Calculated properties

crystal & symmetry & system & functional & remark & result & observed \\
\hline
In3P2As & I-4m2 & - & PBE & - & elastic modulus C44 37.52 GPa; isotropic Poisson ratio (VRH) 0.277; HV (empirical estimate) 4.318 GPa; aggregate compressional wave velocity VP 4.373 km/s; transverse wave speed cT in a polycrystalline solid 2.428 km/s; Debye temperature from elastic wave velocities 266.9 K & - \\
ScGa2P2As & P-6m2 & - & LDA & - & computed energy band gap 0.0 eV & - \\
Mn3Sn2Ge3As6 & I-4 & - & PBE & - & volume 21 Å3/atom & - \\
GaIn2BN4 & Cm & at 6 GPa & PBE & - & d_max from N to its first coordination shell 2.119 Å; volume change -4.064 % & - \\
CdAl & R-3m & - & PBE & - & DOS near EF (about ±0.2 eV) 0.379 states/eV per atom; mean Fermi velocity ⟨vF⟩ 12.82 10⁵ m/s & - \\
TiTaCoAl & Pmmm & - & PET-OMat-S (machine-learned potential) & - & lowest optical-branch frequency at the BZ center (negative for an imaginary mode) 127.0 1/cm & - \\
MnHfSi & Cmcm & - & r²SCAN & - & net magnetization 0.7 μB per atom & - \\
HfZrC2 & R-3m & - & LDA & - & DOS near EF (about ±0.2 eV) 0.152 states/eV per atom; mean Fermi velocity ⟨vF⟩ 5.745 10⁵ m/s & - \\
In3GaN4 & P-43m & - & r²SCAN+rVV10 & - & volume 14 Å3/atom & - \\
Mg3Mn3CrO8 & C2/m & - & PBE+U & - & length of lattice vector a 10.46 Å; b-axis lattice constant 6.131 Å; c-axis length 6.196 Å; β angle of the conventional unit cell 126.0 degrees & - \\
SrCaTiZrO6 & F-43m & - & PBE & - & computed energy band gap 2.5 eV & - \\
potassium hexafluoronickelate(IV) (K2NiF6) & Fm-3m & - & MACE-MPA-0 (machine-learned potential) & - & volume 16 Å3/atom & - \\
HgZn2Se3 & Immm & at 2.5 GPa & PBEsol & - & DOS near EF (about ±0.2 eV) 0.360 states/eV per atom & - \\
Pb2SeSO6 & Pm & - & PBE & - & average electron effective mass 0.51 m0 & - \\
Al5P2As3 & R3m & - & HSEsol & - & computed minimum vertical band gap 2.948 eV & - \\
VAl5 & R-3c & +2% (0001) biaxial strain & PET-MAD-S 1.6 (machine-learned potential) & - & E(ε) − E(0) 6.762 meV atom⁻¹; average in-plane normal stress (+ tensile, − compressive) 3.468 GPa & - \\
WMo3 & P2/m & -2.4% [001] uniaxial strain & r²SCAN & - & computed energy band gap 0.0 eV & - \\
WZ indium arsenide & - & - & PBEsol & - & length of lattice vector a 4.298 Å; c-axis length 7.061 Å; density ρ 5.579 g/cm^3; avg. NN distance rNN 2.635 Å & a = 4.274 Å (wurtzite); InAs (F-43m): density = 5.68 g/cm³ (300 K) \\
Zn2PbBi & Pm & - & PET-OMat-S (machine-learned potential) & doubtful & bulk elastic modulus 47 GPa & - \\
copper (Cu) & Fm-3m & - & PBE & - & volume 12 Å3/atom & volume = 11.81 Å³/atom (diffraction) \\
YVS6 & - & 2D sheet, biaxial strain ε∥ = +4.8% & r²SCAN+rVV10 & - & net magnetization 0.1 μB per atom & - \\
InGa3O6 & R3 & -1.5% (0001) biaxial strain & LDA & - & volume 10 Å3/atom & - \\
rock-salt zinc oxide & - & -1% [110] uniaxial strain & rigid-ion Morse (force field) & without LO-TO splitting & highest-frequency Γ mode without LO–TO splitting 349 1/cm & ZnO (P63mc): highest zone-centre phonon = 552 cm⁻¹ (the silent B1 mode, at 10 K, by inelastic neutron scattering, on a single crystal) \\
Ga6SbBi5 & Cm & - & BLYP & - & ΔEf -0.1 eV atom⁻¹ & - \\
Sr2ZrTiO6 & Fm-3m & - & PBEsol & - & density ρ 5.275 g/cm^3; avg. NN distance rNN 2.137 Å; length of lattice vector a 8.024 Å; min. NN distance for Ti 1.947 Å & - \\
CdZnTe2 & P-4m2 & - & AM05 & - & computed minimum vertical band gap 0.931 eV & - \\
NbCu & P6_3/mmc & - & PBE & doubtful & DOS near EF (about ±0.2 eV) 0.595 states/eV per atom & - \\
WMoTe4 & P2_1/m & +3.6% [100] uniaxial strain & optB88-vdW & doubtful: the average over energy may be far from the value at the Fermi level itself, and can even change the other way & DOS near EF (about ±0.4 eV) 0.371 states/eV per atom & - \\
MgZnO2 & P-4m2 & +0.5% (001) biaxial strain & LDA & - & volume 12 Å3/atom & - \\
TaNbN2 & Imm2 & - & r²SCAN & - & volume 11 Å3/atom & - \\
Mg4SeTe3 & P4mm & - & LDA & - & ΔEf -0.8 eV atom⁻¹ & - \\
GeGa3SbSe7 & P3m1 & - & rev-vdW-DF2 & - & ΔEf -0.4 eV atom⁻¹ & - \\